Calculated properties

Calculations on O5TiW (Amm2, orthorhombic) ((001) plane strained biaxially by -3.6%) with PBEsol yield a lattice constant a of 3.625 Å, a lattice constant b of 3.664 Å, a lattice constant c of 13.12 Å, a density of 5.941 g/cm³, a mean distance to the nearest neighbour of 1.836 Å and a shortest distance from O to its first shell of neighbours of 1.776 Å.

With PBE+D3(BJ), we obtain for TaSbSe5 (Pm) a lattice constant a of 6.249 Å, a lattice constant b of 3.864 Å, a lattice constant c of 9.458 Å, a density of 5.104 g/cm³, a mean distance to the nearest neighbour of 2.518 Å and a β of the conventional cell of 96.39 °.

Calculations on Sc2In2AlN5 (R3m) with PBEsol yield a lattice constant a of 3.175 Å, a lattice constant c of 38.44 Å, a density of 6.182 g/cm³ and a mean distance to the nearest neighbour of 2.209 Å.

Calculations on Co2Fe3 (C2/m, monoclinic) ((010) plane strained biaxially by -1%) with PBE yield a lattice constant a of 8.895 Å, a lattice constant b of 2.865 Å, a lattice constant c of 6.282 Å, a density of 8.326 g/cm³, a mean distance to the nearest neighbour of 2.445 Å and a shortest distance from Co to its first shell of neighbours of 2.444 Å.

With PBEsol, we obtain for Co2MoSi2Ti (Pmc21, orthorhombic) (pressurized to 4 GPa) a lattice constant a of 3.577 Å, a lattice constant b of 6.842 Å, a lattice constant c of 6.001 Å, a density of 7.188 g/cm³, a mean distance to the nearest neighbour of 2.338 Å and a shortest distance from Mo to its first shell of neighbours of 2.520 Å.

Calculations on FeLaS3 (R3m, rhombohedral) (pressurized to 4.5 GPa) with PBE yield a lattice constant a of 6.388 Å, a lattice constant c of 7.775 Å, a density of 5.275 g/cm³ and a mean distance to the nearest neighbour of 2.361 Å.

Calculations on AlCdInO4 (R3m) (at 7.5 GPa) with r2SCAN yield a lattice constant a of 3.263 Å, a lattice constant c of 26.72 Å, a density of 6.435 g/cm³ and a mean distance to the nearest neighbour of 1.967 Å.

Calculations on Cu2GaSr (R-3m, rhombohedral) (uniaxially strained by +0.5% along [0001]) with r2SCAN yield a lattice constant a of 4.245 Å, a lattice constant c of 16.03 Å, a density of 5.663 g/cm³, a mean distance to the nearest neighbour of 2.610 Å, a shortest distance from Cu to its first shell of neighbours of 2.475 Å and a longest distance from Cu to its first shell of neighbours of 2.546 Å. As measured, unstrained Cu2GaSr (R-3m) has a = 4.271, c = 15.925 Å (diffraction).

With PBE+U, we obtain for CsF10Mn2Rb (Pmc21, orthorhombic) a lattice constant a of 5.462 Å, a lattice constant b of 7.922 Å and a lattice constant c of 11.42 Å.

With PBEsol, we obtain for Zn2SeTe (R3m) (+2% uniaxial strain along [0001]) a lattice constant a of 4.125 Å, a lattice constant c of 20.69 Å, a density of 5.511 g/cm³, a mean distance to the nearest neighbour of 2.502 Å, a shortest distance from Se to its first shell of neighbours of 2.457 Å and a longest distance from Se to its first shell of neighbours of 2.505 Å.

Calculations on InO6Sr2V (Fm-3m, cubic) with PBEsol yield a lattice constant a of 7.952 Å, a density of 5.772 g/cm³ and a mean distance to the nearest neighbour of 2.083 Å.

Calculations on layered perovskite caesium antimony bromide (uniaxially strained by +2% along [1-100]) with PBE yield a lattice constant a of 8.262 Å, a lattice constant c of 9.902 Å, a density of 3.912 g/cm³, a mean distance to the nearest neighbour of 3.040 Å, a longest distance from Cs to its first shell of neighbours of 4.196 Å and a mean transverse strain of -0.523 %. Experiment gives unstrained Cs3Sb2Br9 (layered vacancy-ordered perovskite, P-3m1) a = 7.902, c = 9.712 Å (300 K, powder XRD).

With r2SCAN, we obtain for CsCl-type nickel monoaluminide a lattice constant a of 2.862 Å, a density of 6.071 g/cm³, a mean distance to the nearest neighbour of 2.478 Å, a shortest distance from Ni to its first shell of neighbours of 2.478 Å and a longest distance from Ni to its first shell of neighbours of 2.478 Å. Experiment gives it a = 2.887 Å (B2) and a density of 5.86 g/cm³.

With LDA, we obtain for Cu4InGa3O8 (C2/m) a lattice constant a of 23.21 Å, a lattice constant b of 3.012 Å, a lattice constant c of 5.253 Å, a density of 6.551 g/cm³, a mean distance to the nearest neighbour of 1.860 Å and a β of the conventional cell of 102.9 °.

Calculations on AgFeLiO2 (C2/c, monoclinic) with PBE+U yield a lattice constant a of 6.317 Å, a lattice constant b of 9.710 Å, a lattice constant c of 5.598 Å and a β of the conventional cell of 115.7 °.

Calculations on As4GaIn3 (Pmm2, orthorhombic) with PBEsol yield a lattice constant a of 4.226 Å, a lattice constant b of 8.475 Å, a lattice constant c of 5.977 Å, a density of 5.539 g/cm³, a mean distance to the nearest neighbour of 2.550 Å and a shortest distance from Ga to its first shell of neighbours of 2.474 Å.

Calculations on FeInNi21Si6 (F-43m, cubic) with PBE yield a lattice constant a of 11.14 Å.

With PBEsol, we obtain for AuCo4In3 (P-6m2, hexagonal) a lattice constant a of 2.885 Å, a lattice constant c of 18.04 Å, a density of 9.921 g/cm³, a mean distance to the nearest neighbour of 2.567 Å, a shortest distance from In to its first shell of neighbours of 2.757 Å and a longest distance from In to its first shell of neighbours of 2.885 Å.

With PBE+D3(BJ), we obtain for PbGePAs (R3m) (at 2 GPa) a lattice constant a of 3.859 Å, a lattice constant c of 25.12 Å, a density of 5.931 g/cm³ and a mean distance to the nearest neighbour of 2.424 Å.

Calculations on anhydrous calcium sulfate (F-43m, cubic) with PBE yield a lattice constant a of 8.525 Å, a density of 1.459 g/cm³, a mean distance to the nearest neighbour of 1.604 Å, a shortest distance from O to its first shell of neighbours of 1.483 Å and a longest distance from O to its first shell of neighbours of 1.483 Å. In experiments on CaSO4 (orthorhombic, Cmcm), the density is 2.96 g/cm³ (298 K).

Calculations on S3Sb4Te3 (C2/m, monoclinic) ((001) plane strained biaxially by +2%) with r2SCAN+D3(BJ) yield a lattice constant a of 21.07 Å, a lattice constant b of 4.166 Å, a lattice constant c of 6.865 Å, a density of 5.344 g/cm³, a mean distance to the nearest neighbour of 2.758 Å and a shortest distance from Te to its first shell of neighbours of 2.972 Å.

Calculations on KNaAl2Te4 (I422) with PBEsol yield a lattice constant a of 8.316 Å, a lattice constant c of 6.843 Å, a density of 4.396 g/cm³, a mean distance to the nearest neighbour of 2.841 Å, a shortest distance from Te to its first shell of neighbours of 2.648 Å and a longest distance from Te to its first shell of neighbours of 2.648 Å.

Calculations on As3I3ScV (Pm, monoclinic) ((001) plane strained biaxially by -2.4%) with PBE+D3(BJ) yield a lattice constant a of 5.472 Å, a lattice constant b of 3.642 Å, a lattice constant c of 11.11 Å, a density of 5.409 g/cm³, a mean distance to the nearest neighbour of 2.621 Å and a shortest distance from V to its first shell of neighbours of 2.576 Å.

With PBEsol, we obtain for HgSSeZn (P3m1, trigonal) a lattice constant a of 4.063 Å, a lattice constant c of 6.683 Å, a density of 6.551 g/cm³ and a mean distance to the nearest neighbour of 2.409 Å.